According to DFT (LDA), Sn4SeS5 in Pm has a cell volume per atom of 22 Å3/atom.

At the rVV10 level, trigonal Rh₃P₃I₅F in P31m, no. 157 shows a cell volume per atom of 25 Å3/atom.

In experiments on SrZnO2 (Pnma), the volume is 13.90 Å³/atom (diffraction). At the SevenNet-0 (machine-learned potential) level, orthorhombic SrZnO₂ in Cmcm, no. 63 shows a cell volume per atom of 14 Å3/atom.

At the DFT-HSE06 level, cubic TaNiSi in F4̄3m, no. 216 ((001) biaxial strain, ε = -1%) shows a cell volume per atom of 15 Å3/atom.

According to optB88-vdW, orthorhombic Cr₂SnGe₃ in Amm2, no. 38 has a cell volume per atom of 16 Å3/atom.

According to rVV10, BiSbSTe2 in Cm has a cell volume per atom of 32 Å3/atom.

When Pt (Fm-3m) is measured, the volume is 15.09 Å³/atom (diffraction). At the PET-MAD-S 1.6 (machine-learned potential) level, Pt in Fm-3m shows a cell volume per atom of 15 Å3/atom.

At the DFT-HSE06 level, cubic VPdSb in F4̄3m, no. 216 (P = 2.5 GPa) shows a cell volume per atom of 19 Å3/atom.

According to PET-OMat-S (machine-learned potential), trigonal InAl₂N₃ in P3m1, no. 156 (-1% strain applied along the [0001] axis) has a cell volume per atom of 12 Å3/atom.

According to DFT-HSE06, cubic IrRhCdGa in F4̄3m, no. 216 has a cell volume per atom of 15 Å3/atom.

Measurements on BaSe (Fm-3m) find a volume of 35.94 Å³/atom (diffraction). According to MS-PBEl, BaSe in P63/mmc has a cell volume per atom of 37 Å3/atom.

Experimentally, Cu2ZnSnS4 (I-4) has a volume of 20.02 Å³/atom (293 K, diffraction). At the DFT-r2SCAN level, tetragonal Cu₂ZnSnS₄ in P4̄2c, no. 112 shows a cell volume per atom of 20 Å3/atom.

At the DFT-HSE06 level, orthorhombic GaBAsSb in I2₁2₁2₁, no. 24 shows a cell volume per atom of 20 Å3/atom.

According to rVV10, trigonal Pt₃Se₄Te₂ in P3m1, no. 156 (P = 0.5 GPa) has a cell volume per atom of 23 Å3/atom.

At the PET-OMAD-S+D3(BJ) (machine-learned potential) level, GaBNAs in P-6m2 (-3% biaxial strain in the (0001) plane) (remark: doubtful: it relaxed to a cell whose proportions differ from the given one's by over 8%) shows a cell volume per atom of 14 Å3/atom.

At the DFT-HSE06 level, Zn4S3Te in R3m (-4.5% uniaxial strain along [0001]) shows a cell volume per atom of 22 Å3/atom.

At the PET-MAD-S 1.6 (machine-learned potential) level, orthorhombic KNa₂ZnH₅ in Immm, no. 71 shows a cell volume per atom of 13 Å3/atom.

As measured, unstrained SrSeO4 (P21/c) has a volume of 14.52 Å³/atom (diffraction). According to vdW-DF-cx, SrSeO4 in I41/a (-0.75% biaxial strain in the (001) plane) has a cell volume per atom of 14 Å3/atom.

In experiments on MgO (Fm-3m), the volume is 9.35 Å³/atom (300 K, diffraction). At the PET-OMat-S (machine-learned potential) level, tetragonal MgO in P4₂/mnm, no. 136 shows a cell volume per atom of 13 Å3/atom.

According to r²SCAN+D3(BJ), HfZrS4 in P-3m1 (1 + 1 superlattice) has a cell volume per atom of 22 Å3/atom.

At the rev-vdW-DF2 level, tetragonal Rb₃TlCl₄ in I4/mmm, no. 139 shows a cell volume per atom of 35 Å3/atom.

At the r²SCAN+D3(BJ) level, monoclinic As₄Se₃Te₃ in Cm, no. 8 ((100) biaxial strain, ε = -1%) shows a cell volume per atom of 26 Å3/atom.

When unstrained GeBi2Te4 (R-3m) is measured, the volume is 29.61 Å³/atom (diffraction). According to DFT (LDA), rhombohedral GeBi₂Te₄ in R3̄m, no. 166 (-3.6% strain applied along the [11̄00] axis) has a cell volume per atom of 31 Å3/atom.

According to DFT-r2SCAN, HfTiNb6 in Cmmm has a cell volume per atom of 18 Å3/atom.

According to DFT-r2SCAN, tetragonal Mo₅Ru in P4/mmm, no. 123 has a cell volume per atom of 15 Å3/atom.

At the rMS-RPBEl level, rhombohedral ZnSiN₂ in R3̄m, no. 166 (+1% strain applied along the [112̄0] axis) shows a cell volume per atom of 9 Å3/atom.

At the DFT-PBEsol level, tetragonal MoGe in P4/nmm, no. 129 shows a cell volume per atom of 15 Å3/atom.

At the DFT-HSE06 level, Zr2TiRh in P4/mmm shows a cell volume per atom of 19 Å3/atom.

At the HISS level, orthorhombic Fr₂PdPtO₄ in Amm2, no. 38 shows a cell volume per atom of 25 Å3/atom.

At the PET-OMat-S+D3(BJ) (machine-learned potential) level, zinc blende BeS (+1% strain applied along the [110] axis) shows a cell volume per atom of 14 Å3/atom.

According to MACE-MPA-0 (machine-learned potential), tetragonal Na₂AgPO₄ in I4̄2m, no. 121 has a cell volume per atom of 14 Å3/atom.

According to r²SCAN+rVV10, Ni5Al3 in Cmmm (+3% biaxial strain in the (010) plane) has a cell volume per atom of 12 Å3/atom.